First-principles data

formula & symmetry & system & functional & remark & result & experimental value \\
\hline
rhombohedral PbMgSSe & #160 & - & SevenNet-l3i5 (machine-learned potential) & - & volume 24 Å³/atom & - \\
hexagonal HfSiC$_2$ & #186 & uniaxially strained by -1.5% along [11$\bar{2}$0] & HSE06@PBE & - & calculated direct gap E$_g$,dir 1.721 eV & - \\
orthorhombic Si$_2$GeO$_6$ & #21 & under biaxial strain of -2.4% in the (001) plane & DFT (PBE) & - & cell length a 5.043 angstrom; unit-cell edge length b 8.884 angstrom; lattice constant c 5.864 angstrom; D$_{calc}$ 2.842 g/cm³; mean nearest-neighbour (NN) spacing 1.632 angstrom; minimum distance from Ge to its nearest neighbors 1.739 angstrom & - \\
monoclinic SiSn & #15 & - & MACE-MPA-0 (machine-learned potential) & - & volume 27 Å³/atom & - \\
tetragonal HfV$_2$H$_4$ & #88 & under biaxial strain of +2% in the (100) plane & DFT (PBE) & - & lattice constant c 7.988 angstrom; D$_{calc}$ 8.066 g/cm³; mean nearest-neighbour (NN) spacing 1.844 angstrom; minimum distance from Hf to its nearest neighbors 2.049 angstrom; largest Hf–ligand distance in the first coordination shell 2.056 angstrom; perpendicular strain ε$_⊥$ along the (100) normal -2.016 % & - \\
MnFe2Pd2Ni7 & P4mm & +1% biaxial strain in the (001) plane & DFT (PBEsol) & - & electronic density of states near the Fermi level (within about 0.4 eV) 0.814 states/eV per atom; near-E$_F$ spin polarization -42.02 %; highest spin moment of any atom 3.473 μB; E(ε) − E(0) 1.705 meV/atom; mean in-plane stress (negative in compression) 2.313 GPa & - \\
CoPdSbAs & Pmm2 & -1.2% biaxial strain in the (001) plane & DFT (r2SCAN) & - & cell length a 3.726 angstrom; unit-cell edge length b 5.301 angstrom; lattice constant c 6.817 angstrom; D$_{calc}$ 8.929 g/cm³; mean nearest-neighbour (NN) spacing 2.482 angstrom; minimum distance from Pd to its nearest neighbors 2.599 angstrom & - \\
Fe4S3F5 & Cmcm & - & DFT (PBEsol) & not the ground state & volume 14 Å³/atom & - \\
monoclinic Sc$_3$Zn$_2$CdGa$_3$O$_{12}$ & #8 & uniaxially strained by -3% along [010] & DFT (PBE) & - & calculated band gap 2.2 eV & - \\
trigonal gadolinium oxyselenide & #164 & uniaxially strained by +1.5% along [0001] & DFT (PBEsol) & - & mean transverse strain ε$_{trans}$ -0.392 % & - \\
LaAg & Pm-3m & on the lattice of ScAg & DFT (PBEsol) & - & electronic density of states near the Fermi level (within about 0.2 eV) 0.966 states/eV per atom; average Fermi velocity 5.974 10⁵ m/s; C$_{11}$ 162.1 GPa; C$_{12}$ 204.3 GPa; C$_{44}$ 59.87 GPa; unscreened plasma energy averaged over polarisation directions 7.506 eV & - \\
orthorhombic Al$_4$P$_2$AsSb & #25 & under biaxial strain of -1% in the (010) plane & PET-OMat-S (machine-learned potential) & - & E(ε) − E(0) 2.040 meV/atom; mean in-plane stress (negative in compression) -1.419 GPa & - \\
alpha-tin selenide & - & uniaxially strained by +2.25% along [010] & rev-vdW-DF2 & - & volume 28 Å³/atom & unstrained SnSe (Fm-3m): volume 27.27 Å³/atom (diffraction) \\
MoWS$_4$ & - & 2D sheet, under an in-plane biaxial strain of +6% & DFT (PBE) & - & electron affinity 5.1 eV & - \\
rhombohedral Ga$_4$NAsSb$_2$ & #160 & - & DFT (LDA) & - & cell length a 3.936 angstrom; lattice constant c 39.40 angstrom; D$_{calc}$ 5.763 g/cm³; mean nearest-neighbour (NN) spacing 2.307 angstrom & - \\
B2 nickel monoaluminide & #221 & under an applied pressure of 4 GPa & SCAN & - & electronic density of states near the Fermi level (within about 0.2 eV) 0.382 states/eV per atom; average Fermi velocity 7.813 10⁵ m/s & - \\
hexagonal PbSiC$_2$ & #186 & - & r2SCAN+D3(BJ) & - & calculated band gap 0.9 eV & - \\
Sb2Se3 & Pnma & +2% biaxial strain in the (100) plane & PBE0@PBE & - & calculated band gap 1.9 eV & unstrained Sb2Se3 (orthorhombic, Pnma): band gap 1.2 eV (0 K, approximate) \\
MgO & Fm-3m & -2.4% biaxial strain in the (001) plane & rigid-ion Morse (force field) & - & E(ε) − E(0) 12.44 meV/atom; mean in-plane stress (negative in compression) -9.262 GPa & - \\
Ge3Si5 & Amm2 & on the lattice of Pb3Si5 & DFT (PBE) & - & electronic density of states near the Fermi level (within about 0.2 eV) 0.060 states/eV per atom & - \\
monoclinic K$_2$La$_2$SiC$_3$O$_{12}$ & #6 & under biaxial strain of +1.5% in the (001) plane & DFT (PBEsol) & doubtful & directionally averaged hole effective mass (harmonic mean) 2.529 m₀ & - \\
trigonal AuSbSn$_2$ & #164 & - & vdW-DF-cx & - & enthalpy of formation 0.0 eV per atom & - \\
monoclinic Ga$_6$Se$_7$ & #11 & under biaxial strain of +1% in the (001) plane & DFT (PBEsol) & - & cell length a 8.872 angstrom; unit-cell edge length b 3.863 angstrom; lattice constant c 16.44 angstrom; D$_{calc}$ 5.814 g/cm³; mean nearest-neighbour (NN) spacing 2.547 angstrom; minimum distance from Se to its nearest neighbors 2.473 angstrom & - \\
La2Mn2O7 & Fd-3m & - & HSE03 & doubtful: the step to a band edge, which was taken from another method's bands, may not hold here & calculated band gap 1.8 eV & - \\